First-principles data

GeSe3Sn2 (P3m1)
functional: DFT-r2SCAN
remark: doubtful
reciprocal of the direction-averaged inverse hole effective mass: 0.232 m₀

ordered Mg0.6Zn0.3Cd0.1 (Cm)
functional: HSEsol
cell volume per atom: 20 Å³ per atom

Mo2NiRu (I4/mmm)
functional: DFT-HSE06
remark: doubtful: it includes the strain energy of another functional's geometry
E_form: 0.0 eV atom⁻¹

Ba2RhCu2 (R-3m)
functional: DFT-PBEsol
direction-averaged Drude plasma frequency: 2.954 eV
ab-plane unscreened plasma frequency: 2.726 eV
ħω_p,c: 3.363 eV
ρ0λ averaged over transport directions: 22.18 10⁻¹⁶ Ω m²
resistivity–mean free path product in the basal plane: 26.78 10⁻¹⁶ Ω m²
(ρλ)_c: 16.52 10⁻¹⁶ Ω m²

full-Heusler Fe2MnSi, +0.8% biaxial strain in the (110) plane
functional: WC
electronic density of states near the Fermi level (within about 0.2 eV): 0.996 states/eV per atom
⟨vF⟩: 1.321 10⁵ m/s
spin polarisation of the electronic states near the Fermi level: 97.90 %
highest spin moment of any atom: 2.340 Bohr magnetons

zinc telluride (P6_422), +2.25% shear strain between [0001] and [1-100]
functional: bond-order (force field)
remark: doubtful: it relaxed to a cell whose proportions differ from the given one's by over 8%; without LO-TO splitting
ω_max(Γ): 252 cm-1
experiment: unstrained ZnTe (zinc blende, F-43m): highest zone-centre phonon = 177 cm⁻¹ (single crystal, 300 K, off-resonance Raman)

Au5V (P2/m), -0.75% biaxial strain in the (001) plane
functional: DFT-HSE06
cell volume per atom: 17 Å³ per atom

Cu3Au-type MnNi3, +1% uniaxial strain along [110]
functional: PET-OMat-S (machine-learned potential)
lowest zone-centre optic mode frequency (negative when imaginary): 205.3 cm-1